DFT results

According to MACE-MPA-0 (machine-learned potential), lanthanum monoiodide (LaI) (P6₃/mmc) has a volume of 33.4 Å³ per atom. Measurements on LaI (P63/mmc) find a volume of 32.46 Å³/atom (diffraction). At the AM05 level, CsCl-type ZrOs shows a density of states within about 0.2 eV of the Fermi level of 0.237 states/eV per atom, a shear modulus (Hill average) of 107.7 GPa, a Young's modulus (Hill average) of 279.1 GPa, an elastic constant C11 of 392.6 GPa, an elastic constant C12 of 146.1 GPa and an elastic constant C44 of 98.35 GPa.